Calculated properties

r2SCAN+D3(BJ) predicts that C10H10F6IN2P (C2/m, no. 12) (-0.5% (100) biaxial strain) has a cell volume per atom of 11.7 Å³ per atom. Experiment gives unstrained C10H10F6IN2P (C2/m) a volume of 12.51 Å³/atom (240 K, diffraction).